Within r²SCAN, double perovskite MgBa2TeO6 is found to have a mean atomic volume of 13.4 Å³/atom.
cubic MnCrNb2 in No. 225 (-2% [001] uniaxial strain) was studied in HISS, where its mean atomic volume equals 14.1 Å³/atom.
Within HISS, rhombohedral CaRaSe2 in No. 166 is found to have a mean atomic volume of 32.5 Å³/atom.
delta-Sb2Te (-0.8% [1-100] uniaxial strain) was studied in rVV10, where its mean atomic volume equals 33.6 Å³/atom.
Ca2Ag3 in P-3m1 was studied in HISS, where its mean atomic volume equals 27.6 Å³/atom.
Within GGA-PBEsol, rhombohedral AuNiIrBa in No. 160 is found to have a mean atomic volume of 22.4 Å³/atom.
Within AM05, rhombohedral Zn3Mg2S3Te2 in No. 160 (+2% [1-100] uniaxial strain) is found to have a mean atomic volume of 24.9 Å³/atom.
Within GGA-PBEsol, tetragonal Li2O in No. 136 is found to have a mean atomic volume of 9.4 Å³/atom. Experiment gives Li2O (Fm-3m) a volume of 8.26 Å³/atom (diffraction).
Within PET-OMat-S (machine-learned potential), rhombohedral GaAlSc2N4 in No. 160 is found to have a mean atomic volume of 10.3 Å³/atom.
tetragonal Al3AgMn2 in No. 123 was studied in HSE (remark: doubtful), where its mean atomic volume equals 15.5 Å³/atom.
MnCo2Sn in Fm-3m (-3% biaxial strain in the (001) plane) was studied in PET-OMat-S (machine-learned potential), where its mean atomic volume equals 13.1 Å³/atom. Experimentally, unstrained MnCo2Sn (Fm-3m) has a volume of 13.57 Å³/atom (diffraction).
Within HISS+SOC, tetragonal CuZnTeF in No. 129 is found to have a mean atomic volume of 16.4 Å³/atom.
Within r2SCAN+rVV10, spinel V2ZnO4 (remark: not the ground state) is found to have a mean atomic volume of 10.4 Å³/atom. In the lab, it shows a volume of 10.62 Å³/atom (diffraction).
Within HSE, monoclinic LiMg2 in No. 15 is found to have a mean atomic volume of 21.6 Å³/atom.
monoclinic Mo2WSSe5 in No. 8 was studied in BEEF-vdW, where its mean atomic volume equals 22.0 Å³/atom.
Within HISS, orthorhombic AlGaIn2Sb4 in No. 38 is found to have a mean atomic volume of 31.4 Å³/atom.
hexagonal SrLiP in No. 187 was studied in GGA-PBEsol, where its mean atomic volume equals 21.8 Å³/atom.
Within WC, CuAu-ordered Ga0.5Al0.5N is found to have a mean atomic volume of 11.0 Å³/atom.
orthorhombic Na2GeBrCl3 in No. 38 was studied in HSE, where its mean atomic volume equals 26.8 Å³/atom.
Within PET-MAD-S 1.6 (machine-learned potential), cubic Au2Sr in No. 227 is found to have a mean atomic volume of 22.9 Å³/atom. Experiment gives Au2Sr (Imma) a volume of 24.15 Å³/atom (diffraction).
MgCdZn3S5 in R3m (+2% uniaxial strain along [1-100]) was studied in r²SCAN, where its mean atomic volume equals 21.5 Å³/atom.
Within GGA-PBEsol, SrCaN4 in C2 (+1% uniaxial strain along [010]) is found to have a mean atomic volume of 13.7 Å³/atom.
tetragonal SiP in No. 107 was studied in optB88-vdW, where its mean atomic volume equals 16.8 Å³/atom. When SiP (Cmc21) is measured, the volume is 20.64 Å³/atom (293 K, diffraction).
Within SevenNet-l3i5 (machine-learned potential), GeSe2 in I4/mcm is found to have a mean atomic volume of 23.5 Å³/atom.
Within rVV10, tetragonal Nb2S in No. 129 (+2% [110] uniaxial strain) is found to have a mean atomic volume of 18.1 Å³/atom.
hexagonal Al3CoSc3Ge2 in No. 189 (+1.5% isotropic strain within the (10-10) plane) was studied in LDA, where its mean atomic volume equals 16.2 Å³/atom.
trigonal SnNiAuIn in No. 156 (+0.75% isotropic strain within the (11-20) plane) was studied in HSE, where its mean atomic volume equals 19.7 Å³/atom.
tetragonal GeSi5 in No. 119 (-2.4% [001] uniaxial strain) was studied in rev-vdW-DF2, where its mean atomic volume equals 20.5 Å³/atom.
Mg2CoZn2Cu in C2/m was studied in r²SCAN, where its mean atomic volume equals 14.4 Å³/atom.
monoclinic AlB3P4 in No. 8 was studied in GGA-PBEsol, where its mean atomic volume equals 13.6 Å³/atom.
ZrZnGe2 in P4/nmm was studied in HSE, where its mean atomic volume equals 17.2 Å³/atom.
orthorhombic Sr2ZnAsBi in No. 36 was studied in r²SCAN, where its mean atomic volume equals 31.1 Å³/atom.